Computed values

| crystal | symmetry | method | remark | largest atomic spin magnetic moment [μB] | measured |
|---|---|---|---|---|---|
| Cd₄Al₁₅GeAs₁₆S₄ | R3m, No. 160 | r²SCAN | doubtful: the moment doesn't fit the electron count, so bands are partly filled on this k-mesh | 0.108 | - |
| RbMnP | P4/nmm, No. 129 | HSE06 | doubtful: the result may owe much to the strain of another method's geometry | 3.383 | ordered moment = 3.87 μB (powder, for Mn, 12.5 K, neutron diffraction) |